Simulation summary

HSnPO3, nanosheet
functional: r2SCAN meta-GGA
directionally averaged hole effective mass (harmonic mean): 1.778 mₑ

CrZrCN [Cm]
functional: GGA-PBEsol
net magnetization: 0.00 μ_B/atom

GaAlO3 [Cm], +1% biaxial strain in the (100) plane
functional: GGA-PBEsol
directionally averaged hole effective mass (harmonic mean): 3.422 mₑ
elastic strain energy: 1.531 meV atom⁻¹
mean biaxial stress (tension positive): 2.627 GPa

Hf3S4Se2, nanosheet, uniaxially strained in-plane by +1%, normal to a shortest lattice vector
functional: DFT-LDA
IP: 6.14 eV

PbCsI2Br [P4/mmm], at p = 1 GPa
functional: PET-MAD-S 1.6 (machine-learned potential)
volume per atom: 45.4 Å^3/atom
expt.: PbCsI2Br (P21/m) at ambient pressure: volume 48.16 Å³/atom (295 K, diffraction)

NaLiCu2Se2 [P4mm], +1.5% uniaxial strain along [001]
functional: GGA-PBEsol
lowest ω_opt(Γ) (< 0 if imaginary): 66.25 1/cm

InAg [C2/m]
functional: DFT-LDA
lowest ω_opt(Γ) (< 0 if imaginary): 70.67 1/cm

BiAs3Se2Te4 [Imm2], lattice parameters set to BiSb3Se2Te4 values
functional: GGA-PBEsol
electronic density of states near the Fermi level (within about 0.2 eV): 0.537 states/eV per atom

HfPbSi3O9 [P-6c2]
functional: GGA-PBEsol
formation energy from the elements: -2.82 eV atom⁻¹

stannite-type SnZnCu2S4, ε_[001] = -0.8%, uniaxial
functional: r2SCAN meta-GGA
elastic strain energy: 0.234 meV atom⁻¹
uniaxial stress (tension positive): -0.435 GPa

Heusler SnFe2Ti, ε_biax = -0.5% in the (001) plane
functional: GGA-PBEsol
mass density: 8.751 g/cc
mean NN distance: 2.579 Å
min. Sn–1NN distance: 2.579 Å
maximum first-shell bond length around tin: 2.579 Å
relative change in the (001) interplanar spacing: 0.374 %

PbMg2SSe2 [P-3m1]
functional: revPBE
electron effective mass: 0.34 mₑ

CrHfNO [R3m], lattice parameters set to HfTiNO values
functional: DFT-LDA
electronic density of states near the Fermi level (within about 0.2 eV): 0.449 states/eV per atom
mean carrier speed at the Fermi energy: 2.458 10⁵ m/s
spin polarization around the Fermi energy: -75.87 %
largest local magnetic moment (spin contribution): 1.060 μ_B

Cd2Sc [I4_1/amd]
functional: PET-OMat-S (machine-learned potential)
modulus of rigidity (Hill average): 18.63 GPa
VRH Young's modulus: 50.48 GPa
stiffness matrix element C11: 78.38 GPa
stiffness matrix element C12: 51.48 GPa
stiffness matrix element C13: 51.17 GPa
stiffness matrix element C33: 62.44 GPa

Ni2Co3Si10 [I4/mmm], ε_biax = -1.6% in the (110) plane
functional: MACE-MPA-0 (machine-learned potential)
elastic strain energy: 4.019 meV atom⁻¹
mean biaxial stress (tension positive): -3.103 GPa

MoCo2Al [Fm-3m]
functional: DFT-LDA
electronic density of states near the Fermi level (within about 0.2 eV): 1.180 states/eV per atom
mean carrier speed at the Fermi energy: 2.031 10⁵ m/s
spin polarization around the Fermi energy: -36.64 %
largest local magnetic moment (spin contribution): 0.742 μ_B

ordered Mg0.5Zn0.5Se [P3m1]
functional: MACE-MPA-0+D3(BJ) (machine-learned potential)
modulus of rigidity (Hill average): 18.45 GPa
VRH Young's modulus: 49.74 GPa
stiffness matrix element C11: 83.38 GPa
stiffness matrix element C12: 46.10 GPa
stiffness matrix element C13: 35.37 GPa
stiffness matrix element C33: 90.88 GPa

Mo2Ag2Cu [I4mm], +2.25% shear strain between [100] and [001]
functional: GGA-PBE
mean NN distance: 2.687 Å
min. Cu–1NN distance: 2.672 Å
maximum first-shell bond length around copper: 2.807 Å

Ti2AlC MAX phase [P63/mmc], at 12 GPa
functional: PET-OMat-S (machine-learned potential)
lowest ω_opt(Γ) (< 0 if imaginary): 103.2 1/cm

LiAsSe2 [R-3m]
functional: GGA-PBE
modulus of rigidity (Hill average): 29.70 GPa
VRH Young's modulus: 72.74 GPa
stiffness matrix element C11: 101.9 GPa
stiffness matrix element C12: 23.94 GPa
stiffness matrix element C13: 21.42 GPa

ZrMg2SiO6 [R3]
functional: DFT-LDA
electron effective mass: 0.92 mₑ

ReNbTe4 [P-6m2]
functional: GGA-PBE
remark: doubtful: it includes the strain energy of another functional's geometry
formation energy from the elements: -0.07 eV atom⁻¹

ordered Sn1.5Ge0.5SiN4 [Pm], ε_[010] = +0.75%, uniaxial
functional: GGA-PBE
maximum first-shell bond length around nitrogen: 2.086 Å
average strain perpendicular to the loading direction: -0.127 %

La2Pt3Pd3 [P-4m2], +1% biaxial strain in the (100) plane
functional: DFT-LDA
remark: doubtful
electronic density of states near the Fermi level (within about 0.2 eV): 0.481 states/eV per atom

ordered BaZr0.5Ti0.5O3 [P4/mmm]
functional: GGA-PBE
electron effective mass: 0.64 mₑ

ordered Si0.5Ge0.5 [P6_3/mmc]
functional: r2SCAN meta-GGA
volume per atom: 17.8 Å^3/atom

CrMoWN3 [R32]
functional: SCAN
net magnetization: 0.43 μ_B/atom

L10 NiFe [P4/mmm]
functional: GGA-PBEsol
lattice parameter a: 2.474 Å
length of lattice vector c: 3.526 Å
mass density: 8.815 g/cc
mean NN distance: 2.474 Å
expt.: a = 2.533, c = 3.582 Å (diffraction); NiFe (tetrataenite, P4/mmm): density 8.275 g/cm³ (calculated from cell)

Tl2SiF6 [Fm-3m]
functional: r2SCAN meta-GGA
electron effective mass: 0.54 mₑ

TiSc2SiO7 [Cm], ε_[100] = +0.5%, uniaxial
functional: MACE-MPA-0 (machine-learned potential)
elastic strain energy: 0.197 meV atom⁻¹
uniaxial stress (tension positive): 0.998 GPa

SiO2 [P6322], +2.4% biaxial strain in the (0001) plane
functional: GGA-PBEsol
electron effective mass: 0.58 mₑ
expt.: SiO2 (amorphous): electron mass 0.5 m_e (film, tunnelling effective mass, thermally grown thin oxide, Fowler-Nordheim tunnelling)

Sn3ZnO4 [P4mm]
functional: PBE+D3(BJ)
electron effective mass: 0.48 mₑ